Computed values

* C1 N2 Nb3 [P-3m1, trigonal]: PBEsol formation energy -1.03 eV/atom
* N5 Sc4 Y1 [I4/mmm, tetragonal]: r²SCAN+rVV10 calculated smallest direct gap 0.409 eV
* Ca3 Cd1 S3 Se3 Zn2 [P31m, trigonal]: r2SCAN (remark: doubtful) hole mass (harmonic mean over directions) 0.421 m_e
* cubic KSF [Fm-3m, cubic]: RPBE volume 17.5 Å³/atom [lab value: volume = 14.99 Å³/atom (diffraction)]
* Ge4 Ni4 Pd3 Si1 [I4mm, tetragonal], -1% (001) biaxial strain: PBEsol density of states within about 0.4 eV of the Fermi level 0.413 states/eV per atom, energy relative to the unstrained cell 2.196 meV/atom, mean in-plane stress, positive in tension -2.524 GPa
* RbAsF6 [R-3], at 3 GPa: PBE+D3(BJ) volume 14.5 Å³/atom
* VNiSi [F-43m]: PBE formation energy -0.33 eV/atom
* Pt4Zn3Si3 [P2/m]: PET-OMAD-S (machine-learned potential) formation energy -0.55 eV/atom
* VTeClBr [Imm2]: PBE+D3(BJ) density 4.919 g/cm³, mean distance to the nearest neighbour 2.492 Å, lattice constant a 3.261 Å, lattice constant b 5.482 Å, lattice constant c 11.10 Å, mean distance from the Te site to its 2 nearest neighbours 2.741 Å
* L12 Fe3Pt [Pm-3m], +2.4% biaxial strain in the (001) plane: MEAM (force field) volume 12.7 Å³/atom [lab value: unstrained Fe3Pt (Pm-3m): volume = 12.97 Å³/atom (diffraction)]
* Pt5AlP [P4/mmm]: PBE volume 15.3 Å³/atom
* chalcopyrite zinc tin diarsenide: r2SCAN bulk modulus 63 GPa
* LuVO3 [Pm-3m]: SCAN density of states within about 0.2 eV of the Fermi level 0.579 states/eV per atom
* antifluorite Be2Si, -0.5% (001) biaxial strain: RPBE+D3 calculated band gap 0.00 eV
* Se4 Te2 Ti3 [P-3m1, trigonal]: PBE (remark: doubtful) density of states within about 0.2 eV of the Fermi level 0.377 states/eV per atom
* MgZn4S5 [R3m]: r2SCAN calculated smallest direct gap 2.885 eV
* Be4 Cd1 S4 Te1 [R3m, rhombohedral]: LAK density of states within about 0.2 eV of the Fermi level 0.105 states/eV per atom
* Ca3SbN [Pm-3m], +1% uniaxial strain along [110]: PET-OMat-S (machine-learned potential) (remark: without LO-TO splitting) highest zone-center phonon 315 cm-1
* TaHfSe4 [P2/m]: rev-vdW-DF2 density of states within about 0.2 eV of the Fermi level 0.367 states/eV per atom
* MnSiN2 [Pna21]: PBE lattice constant a 5.234 Å, lattice constant b 6.427 Å, lattice constant c 5.115 Å, density 4.287 g/cm³, mean distance to the nearest neighbour 1.835 Å, shortest distance from Mn to its first shell of neighbours 2.081 Å [lab value: a = 5.271, b = 6.521, c = 5.071 Å (diffraction, on the paper's own axes), density = 4.22 g/cm³ (β-NaFeO2 type, directly measured, not X-ray)]
* manganese diboride [P6/mmm, hexagonal], -1.5% (0001) biaxial strain: PBEsol volume 7.3 Å³/atom [lab value: unstrained MnB2 (P6/mmm): volume = 7.93 Å³/atom (diffraction)]
* B2 N3 Sc1 [C2/m, monoclinic]: r²SCAN+rVV10 (remark: doubtful: the cells may differ in a second way, such as a distortion that only some of them made, so their differences needn't come from the stated change) formation energy -1.13 eV/atom
* NaCl-type aluminium arsenide, -3% (001) biaxial strain: PBE volume 17.9 Å³/atom [lab value: unstrained AlAs (F-43m): volume = 22.67 Å³/atom (diffraction)]
* wurtzite CdTe [P63mc]: r2SCAN bulk modulus 41 GPa [lab value: CdTe (zincblende, F-43m): bulk modulus = 42.4 GPa]